* HfNbGe2Si2 (C2), +0.5% uniaxial strain along [010]: PBE average volume per atom 16.4 Å³ per atom
* Hg3STe2 (P3m1, No. 156), uniaxial strain ∥ [0001]: +0.75%: PET-OMAD-S (machine-learned potential) average volume per atom 31.5 Å³ per atom
* gamma-titanium aluminide (P4/mmm, No. 123), P = 3 GPa: MEAM (force field) average volume per atom 16.2 Å³ per atom
* magnesium sulfide (MgS) (P63mc, No. 186), P = 12 GPa: PBEsol average volume per atom 19.4 Å³ per atom; vs measured: MgS (Fm-3m) at ambient pressure: volume = 17.61 Å³/atom (diffraction)
* WCrB2 (Amm2, No. 38), (100) biaxial strain, ε = -1.2%: LDA average volume per atom 9.0 Å³ per atom
* TaWSTe3 (P3m1, No. 156), P = 6 GPa: vdW-DF-C09 average volume per atom 21.5 Å³ per atom
* Ni3Co3Mg2C2 (P-4m2, No. 115), (001) biaxial strain, ε = +3%: MACE-MPA-0 (machine-learned potential) average volume per atom 11.3 Å³ per atom
* strontium stannate (SrSnO3) (P4/mbm, No. 127): rigid-ion Morse (force field) average volume per atom 13.4 Å³ per atom; vs measured: SrSnO3 (Pnma): volume = 13.07 Å³/atom (diffraction)
* rutile-type tungsten dioxide: r2SCAN average volume per atom 11.1 Å³ per atom; vs measured: WO2 (P21/c): volume = 11.09 Å³/atom (diffraction)
* SnCdGe2P4 (Cm): PBEsol average volume per atom 21.8 Å³ per atom
* ZrCoAs (F-43m): MACE-MPA-0 (machine-learned potential) average volume per atom 16.6 Å³ per atom
* Pb3FeS4 (Cmmm, No. 65): SevenNet-0 (machine-learned potential) average volume per atom 23.8 Å³ per atom
* MgZnO2 (P3m1): revPBE average volume per atom 12.6 Å³ per atom
* Co3RuSi4 (R3, No. 146), uniaxial strain ∥ [1-100]: -3%: SevenNet-0 (machine-learned potential) average volume per atom 11.3 Å³ per atom
* SeMoO6 (P4/mmm), at 7.5 GPa: PET-OMat-S (machine-learned potential) average volume per atom 12.6 Å³ per atom
* IrAu (Pm-3m): SevenNet-0 (machine-learned potential) average volume per atom 16.2 Å³ per atom
* cubic diamond (carbon): r2SCAN average volume per atom 5.6 Å³ per atom; vs measured: volume = 5.67 Å³/atom (293 K, diffraction)
* Li2ZnVF7 (Imma): PBE+U average volume per atom 12.5 Å³ per atom
* ordered AlP0.5As0.5 (P3m1, No. 156), P = 2 GPa: PBE average volume per atom 21.6 Å³ per atom
* calcite-type vanadium borate (R-3c, No. 167): PBEsol average volume per atom 8.8 Å³ per atom; vs measured: volume = 8.64 Å³/atom (diffraction)
* water (H2O) (P42nm, No. 102): r²SCAN+D3(BJ) (remark: doubtful) average volume per atom 5.9 Å³ per atom; vs measured: H2O (R-3): volume = 8.45 Å³/atom (diffraction)
* kyawthuite (BiSbO4) (C2/c): PET-OMat-S (machine-learned potential) average volume per atom 13.8 Å³ per atom; vs measured: volume = 12.86 Å³/atom (293 K, diffraction)
* NbTaS5 (I4mm, No. 107): SevenNet-0 (machine-learned potential) average volume per atom 34.3 Å³ per atom
* gallium phosphide (GaP) (R-3m, No. 166), (10-10) biaxial strain, ε = -2.4%: LDA average volume per atom 19.4 Å³ per atom; vs measured: unstrained GaP (F-43m): volume = 20.24 Å³/atom (diffraction)
* SnPbSeTe (P4/mmm, No. 123): PET-OMat-S (machine-learned potential) average volume per atom 31.8 Å³ per atom
* ScBe5 (P6/mmm, No. 191): LDA average volume per atom 9.9 Å³ per atom
* Hg2Cd2O3Se (P4/mmm): MACE-MPA-0 (machine-learned potential) average volume per atom 17.5 Å³ per atom
* Si5C3Ge2 (Imm2, No. 44), (001) biaxial strain, ε = +3%: PBEsol average volume per atom 14.3 Å³ per atom
* AlB2-type calcium disilicide: PBE+D3(BJ) average volume per atom 19.7 Å³ per atom; vs measured: CaSi2 (P-3m1): volume = 22.25 Å³/atom (diffraction)
* SnHfSSe3 (P3m1, No. 156), (0001) biaxial strain, ε = -2%: PBE+D3(BJ) average volume per atom 23.5 Å³ per atom
* MgI2 (R-3m), -1.5% biaxial strain in the (0001) plane: PBEsol+D3(BJ) average volume per atom 31.1 Å³ per atom; vs measured: unstrained MgI2 (P-3m1): volume = 34.18 Å³/atom (150 K, diffraction)
* Co9Ta2Ti (P4/mmm, No. 123), P = 2.5 GPa: LAK average volume per atom 11.9 Å³ per atom